First-principles data

* A15 niobium-germanium: r2SCAN+D3 E_form -0.35 eV per atom
* YbAs (Fm-3m): RPBE lattice parameter a 5.884 Å; vs observed: a = 5.698 Å (NaCl type)
* CaC2-type barium carbide: r2SCAN0 lattice parameter a 4.371 Å, c-axis lattice parameter 7.229 Å; vs observed: a = 4.39, c = 7.05 Å
* KH (Fm-3m): revPBE lattice parameter a 5.824 Å; vs observed: a = 5.708 Å (fcc)
* Mg3SrSiN4 (I41/a): r2SCAN+rVV10 computed minimum direct band gap 3.50 eV
* hcp magnesium (P63/mmc): AM05 lattice parameter a 3.169 Å, c-axis lattice parameter 5.196 Å; vs observed: a = 3.209, c = 5.213 Å (hcp, 293 K)
* barium hexaboride (Pm-3m): LAK C33 392 GPa, C44 114 GPa, C66 114 GPa
* sodium ditungstate (Cmce): PBE+D3 (remark: D3 may have made this false) lattice parameter a 7.255 Å, lattice parameter b 12.026 Å, c-axis lattice parameter 14.820 Å; vs observed: a = 7.216, b = 11.899, c = 14.716 Å (diffraction, on the paper's own axes)
* strontium hexaboride (Pm-3m): AM05 E_form -0.43 eV per atom; vs observed: formation enthalpy -50.4 kcal/mol (298 K)
* rock-salt barium selenide: LDA (remark: of the electrons alone, at long wavelengths) real part of the refractive index 2.37, birefringence Δn 0.000; vs observed: refractive index 2.268 (cubic, at 589 nm, 298 K)
* YNiSi3 (Cmmm): B3LYP E_form -0.58 eV per atom
* barium mercury sulfide Ba2HgS5 (Pnma), geometry: r2SCAN-rVV10: evGW0 computed band-gap energy 3.49 eV
* Mo2C (Pbcn): r2SCAN+D3 average volume per atom 12.3 Å³ per atom
* Ba2NiWO6 (Fm-3m): r2SCAN longitudinal sound velocity 5.67 km/s, transverse elastic wave velocity 3.15 km/s, Debye temperature TD 440 K
* V4O7 (P-1): rev-vdW-DF2 lattice parameter a 5.513 Å, lattice parameter b 6.766 Å, c-axis lattice parameter 7.009 Å, α 64.41 deg, angle β between lattice vectors a and c 70.68 deg, γ 75.20 deg; vs observed: a = 5.504 Å (four-circle X-ray diffraction, on the paper's own axes)
* rhombohedral nickel subsulfide: MS2 average volume per atom 13.1 Å³ per atom; vs observed: volume 13.50 Å³/atom (diffraction)
* thallium(I) sulfide (R3): vdW-DF-cx average volume per atom 28.5 Å³ per atom; vs observed: volume 28.91 Å³/atom (diffraction)
* 3R-cuprous chromite: rVV10 (remark: without LO-TO splitting) top zone-centre optical mode 654 cm⁻¹; vs observed: highest zone-centre phonon 702.7 cm⁻¹ (3-layer polytype, powder, Raman)
* MgTe2O5 (Pbcn): PBEsol lattice parameter a 7.287 Å, lattice parameter b 10.667 Å, c-axis lattice parameter 5.948 Å; vs observed: a = 7.239, b = 10.658, c = 5.988 Å (295 K, diffraction, on the paper's own axes)
* BiSbTeSe2 (R3m): RPBE (remark: it relaxed far from the starting structure; of the electrons alone, at long wavelengths) real part of the refractive index 3.70, birefringence Δn 2.26
* rhombohedral boron carbide: revPBE static εr 9.2; vs observed: static permittivity 10 (rhombohedral)
* rhombohedral CsGeCl3 (R3m): RPBE (remark: it relaxed far from the starting structure) lattice parameter a 7.863 Å, c-axis lattice parameter 12.325 Å
* hexagonal ReB2 (P63/mmc): MS2 average volume per atom 9.0 Å³ per atom; vs observed: volume 9.08 Å³/atom (diffraction)
* barium nickel tantalate (P-3m1): LDA (remark: of the electrons alone, at long wavelengths) real part of the refractive index 2.41, birefringence Δn 0.00120
* enargite-type copper thiophosphate: r2SCAN0 average volume per atom 17.4 Å³ per atom; vs observed: volume 17.52 Å³/atom (diffraction)
* spinel zinc thiochromite: vdW-DF-cx C33 137 GPa, C44 44.1 GPa, C66 44.1 GPa
* tetragonal Pb2CsBr5 (I4/mcm): r2SCAN, corrected for spin-orbit coupling computed minimum direct band gap 3.04 eV
* stibnite antimony trisulfide (Pnma): BEEF-vdW lattice parameter a 12.157 Å, lattice parameter b 3.896 Å, c-axis lattice parameter 11.547 Å; vs observed: a = 11.305, b = 3.836, c = 11.223 Å (225 K, diffraction, on the paper's own axes)
* Al2Ca3Si3O12 garnet: HSEsol E_form -3.26 eV per atom; vs observed: formation enthalpy -6640 kJ/mol (grossular, 298 K)
* B2 OsTi: revPBE lattice parameter a 3.106 Å; vs observed: a = 3.077 Å (B2)
* rubidium gold iodide RbAuI3 (C2/m): HSE06, corrected for spin-orbit coupling computed band-gap energy 1.41 eV; vs observed: band gap 1.11 eV (distorted double perovskite, monoclinic, powder absorption spectroscopy)
* CsGeB3O7 (Pna21): r2SCAN0 average volume per atom 13.7 Å³ per atom; vs observed: volume 13.69 Å³/atom (293 K, diffraction)